DFT (LDA) run on Cd3S2Se [P3m1], Al incorporated on the Cd sublattice (site 5 of 6), on 1 of 18 sublattice sites (remark: doubtful: it includes the strain energy of another functional's geometry) finished: substitutional energy = -0.08 eV
PET-OMat-S+D3(BJ) (machine-learned potential) run on ordered In0.75Ga0.25Sb [P-43m] finished: mean atomic volume = 33.4 Å^3/atom
r²SCAN+rVV10 run on RuRhO4 [P21/c], (001)-oriented surface, 5.1 Å slab finished: electronic density of states near the Fermi level (within about 0.2 eV) = 0.431 states/eV per atom
PBE+D3 run on NaBi [P4/mmm], (110) surface, 7.2 Å film finished: calculated energy band gap = 0.00 eV; vs measured: bulk NaBi (P4/mmm): band gap 0 eV (a metal, no gap)
DFT-PBE run on ScPO4 [I-4], Zn substituting for Sc, 1 in 4 finished: net spin magnetic moment per cell = 1 μB, maximum local spin moment = 0.087 μB
DFT (r2SCAN) run on MoO3 [P4/nmm] finished: mean atomic volume = 14.2 Å^3/atom; vs measured: MoO3 (Pnma): volume 12.68 Å³/atom (diffraction)
TPSS run on K2NiF4-type Sr2MnO4, neutral native O interstitial, 28 atoms per supercell, pure elements as reference (remark: doubtful: it includes the strain energy of another functional's geometry) finished: defect formation energy = 1.48 eV
rSCAN run on 3R-MoS2 [R3m] finished: calculated energy band gap = 0.97 eV
SCAN run on ordered GaP0.5As0.5 [C2/m] finished: calculated energy band gap = 0.70 eV; vs measured: GaP0.5As0.5 (alloy, F-43m): band gap 2.0 eV (300 K)
mBJ run on ordered Mo0.75W0.25O3 [P1] finished: electron band mass = 1.05 mₑ
DFT-PBE run on PbGe [F-43m], (110)-oriented surface, 4.6 Å slab finished: E_vac − E_VBM = 4.33 eV
RPBE run on stishovite (SiO2), (001)-oriented surface, 4.0 Å slab finished: calculated energy band gap = 1.89 eV; vs measured: bulk SiO2 (P42/mnm): optical gap 8.75 eV (single crystal, 290 K, optical absorption threshold)
RPBE run on β-Si3N4, (0001)-oriented surface, 5.9 Å slab finished: E_vac − E_VBM = 6.02 eV
MACE-MPA-0 (machine-learned potential) run on Mn2Fe3 [C2/m] finished: incompressibility = 95 GPa; vs measured: Mn2Fe3 (alloy, Fm-3m): bulk modulus 123 GPa (293 K, ultrasonic pulse-echo overlap)
DFT (LDA) run on SnO2 [P63/mmc] finished: heat of formation = -1.29 eV/atom; vs measured: SnO2 (tetragonal, P42/mnm): formation enthalpy -580.7 kJ/mol (298 K)
MACE-MPA-0 (machine-learned potential) run on In2GaAsSb2 [Imm2], (010)-oriented surface, 13.5 Å slab finished: surface formation energy = 0.38 J m⁻²
DFT (r2SCAN) run on Ta2VC3 [Immm], (010)-oriented surface, 8.7 Å slab finished: surface formation energy = 1.51 J m⁻²
DFT (LDA) run on Ca4HfSn3O12 [P-1] finished: electron band mass = 0.47 mₑ
PET-OMAD-S (machine-learned potential) run on NaW7 [P-4m2] finished: incompressibility = 258 GPa
DFT-PBEsol run on HfTaB2 [P4/mmm], (110)-oriented surface, 7.0 Å slab (remark: doubtful) finished: electronic density of states near the Fermi level (within about 0.2 eV) = 0.681 states/eV per atom
DFT (r2SCAN) run on ordered Sn0.25Si0.5Ge0.25 [Fmm2] finished: shear modulus (VRH average) = 38.89 GPa, Young's modulus (Voigt–Reuss–Hill average) = 97.91 GPa, Poisson's ratio (Voigt–Reuss–Hill average) = 0.259, empirically estimated Vickers hardness = 5.872 GPa, longitudinal wave velocity of the polycrystalline aggregate = 5.444 km/s, vt (polycrystal) = 3.105 km/s
DFT-PBE run on omega-phase Ti, (10-10)-oriented surface, 10.6 Å slab finished: E_vac − EF = 3.50 eV; vs measured: Ti (P63/mmc): work function 4.33 eV
DFT (LDA) run on ordered Mg0.75Zn0.25S [P4/mmm] finished: cell parameter a = 3.603 Å, length of lattice vector c = 10.18 Å, crystal density = 3.348 g/cm3, avg. NN distance rNN = 2.519 Å, minimum atomic pair distance r_min = 2.500 Å
DFT (LDA) run on Mo2S2SeTe [P3m1], neutral Se vacancy, 24-atom cell, from the pure elements (remark: doubtful: it includes the strain energy of another functional's geometry) finished: defect formation energy = 3.17 eV